Calculated properties

GaAg₂BSe₃S in P1 by DFT-PBEsol -> formation energy per atom -0.28 eV/atom
GaTi₅ in Cmmm, uniaxial [001] strain of +2% by SevenNet-0 (machine-learned potential) (remark: doubtful: it relaxed to a cell whose proportions differ from the given one's by over 8%) -> strain energy Es 0.571 meV per atom, tension-positive uniaxial stress 0.536 GPa
CsCl-type AlY by r2SCAN+SOC -> V/N 23.4 A^3/atom
CaF₂ in Fm-3m, biaxial ε∥ = +3%, (110) plane by DFT (LDA) -> V/N 13.3 A^3/atom [observed: unstrained CaF2 (Fm-3m): volume = 13.58 Å³/atom (diffraction)]
Sn₃Ge in P-4m2 by DFT-r2SCAN -> V/N 32.0 A^3/atom
Sr₂GeAl₇ in P-4m2 by DFT-PBEsol -> electronic density of states near the Fermi level (within about 0.2 eV) 0.286 states/eV per atom
AlInS₃ in R3c, uniaxial [0001] strain of -3% by DFT-PBEsol -> V/N 18.9 A^3/atom
RhSc₆P₂ in P-62m by DFT-HSE06 -> electronic density of states near the Fermi level (within about 0.2 eV) 0.735 states/eV per atom, modulus of rigidity (Hill average) 51.60 GPa, modulus of elasticity (Hill average) 131.3 GPa, C11 162.5 GPa, C12 78.13 GPa, C13 63.57 GPa
NbV₄Ge₄ in I4/m by r2SCAN+SOC -> formation energy per atom 0.06 eV/atom
α-WO₃ in P4/nmm, [001], [110] shear strain component = +4.5% by r2SCAN0 -> theoretical lowest direct bandgap 2.792 eV, strain energy Es 5.573 meV per atom, tangential stress 2.902 GPa [observed: unstrained WO3 (P21/c): smallest direct gap = 3.5 eV (direct optical gap, photoelectrochemical)]
Zn₂Cd₃Te₅ in Imm2 by DFT-r2SCAN -> mh* (harmonic average over directions) 0.248 m₀
MgLaRhGe2 in I-4m2 by HSE03 (remark: without LO-TO splitting) -> maximum zone-center phonon frequency (no LO-TO splitting) 309 cm^-1
RuMoV₂ in Fm-3m by r2SCAN+SOC -> electronic density of states near the Fermi level (within about 0.2 eV) 0.419 states/eV per atom
Sn₂Cu₅Ni in Amm2 by MACE-MPA-0 (machine-learned potential) -> modulus of rigidity (Hill average) 39.69 GPa, modulus of elasticity (Hill average) 106.7 GPa, Poisson's ratio (Voigt–Reuss–Hill average) 0.344, longitudinal wave velocity of the polycrystalline aggregate 4.311 km/s, polycrystalline transverse sound velocity 2.102 km/s, elastic Debye temperature θD 290.4 K
RuW₄Ta₃ in Pmm2 by WC -> theoretical band gap Eg 0.00 eV
AlAu₂Mg in P4/mmm by DFT-HSE06 (remark: without LO-TO splitting) -> maximum zone-center phonon frequency (no LO-TO splitting) 263 cm^-1
Mo₂WS₅Te in P3m1, biaxial ε∥ = +1%, (0001) plane by SevenNet-l3i5+D3(BJ) (machine-learned potential) -> min. optical phonon freq. at Γ (imag. as negative) 17.33 cm^-1
ScAlN2 in P4/nmm, at 1.5 GPa by DFT-r2SCAN (remark: without LO-TO splitting) -> maximum zone-center phonon frequency (no LO-TO splitting) 809 cm^-1
Sn₂ZnZr in P4/mmm, at a pressure of 1.5 GPa by DFT-HSE06 -> electronic density of states near the Fermi level (within about 0.2 eV) 0.451 states/eV per atom, average electron speed at the Fermi level 7.619 10⁵ m/s
AlGa₄P₅ in I-4 by PET-OMAD-S (machine-learned potential) -> min. optical phonon freq. at Γ (imag. as negative) 105.6 cm^-1
AlTlZnSeTe₃ in P1 by r2SCAN+SOC -> V/N 31.3 A^3/atom
SnGe₆Si in I-4, +3% biaxial strain in (001), no Poisson relaxation by DFT-r2SCAN -> strain energy Es 20.11 meV per atom, mean in-plane stress (negative in compression) 4.183 GPa
BaSbAsO6 in P312 by DFT-PBEsol -> formation energy per atom -1.88 eV/atom
AlInCu₂SeS₃ in P1 by DFT-PBEsol (remark: without LO-TO splitting) -> maximum zone-center phonon frequency (no LO-TO splitting) 416 cm^-1